| crystal | symmetry | case | method | result | experimental value |
|---|---|---|---|---|---|
| PbZnSSe | P63mc | - | hybrid DFT (HSE06) | computed direct band gap 1.631 eV | - |
| CaZnPH | R-3m | - | HSE12 | computed direct band gap 3.308 eV; harmonic average of the effective mass of holes over crystal directions 0.310 m0 | - |
| Ge$_3$SeTe$_2$ | Pmmn, orthorhombic | -1.2% axial strain in the [100] direction | hybrid DFT (HSE06) | computed direct band gap 0.679 eV | - |
| C₇H₄BrNS | P2₁ | pressure: 4.5 GPa | r2SCAN0 | computed direct band gap 3.822 eV | - |
| cesium gold hydride (Cs$_2$AuH$_5$) | I4mm, tetragonal | -1% biaxial strain parallel to (001) | hybrid DFT (HSE06) | computed direct band gap 2.305 eV; harmonic average of the effective mass of holes over crystal directions 1.413 m0; strain energy 0.262 meV per atom; avg. in-plane stress (+ = tension) -0.178 GPa | - |
| NaSnF$_2$Br | P2$_1$/m, monoclinic | - | hybrid DFT (HSE06) | computed direct band gap 4.243 eV; harmonic average of the effective mass of holes over crystal directions 1.309 m0 | - |
| rhombohedral perovskite LaGaO$_3$ | - | pressure: 1.5 GPa | DFT-PBEsol | computed direct band gap 3.968 eV | LaGaO3 (Pnma) at ambient pressure: band gap = 4.4 eV |
| corundum-type Mg4Ta2O9 | P-3c1 | +0.75% biaxial strain in the (0001) plane | DFT-PBEsol | computed direct band gap 4.155 eV | - |
| mercury bismuth oxide (HgBi$_2$O$_4$) | C2/m, monoclinic | - | hybrid DFT (HSE06) | computed direct band gap 3.222 eV | - |
| In4Al2NP5 | Pm | - | hybrid DFT (HSE06) | computed direct band gap 0.488 eV | - |
| La7YO12 | Pm | -1.6% biaxial strain in the (001) plane | DFT-PBEsol | computed direct band gap 2.522 eV | - |
| TiSnPt2S8 | C2/m | +1.6% uniaxial strain along [001] | GFN1-xTB (tight binding) | computed direct band gap 0.552 eV | - |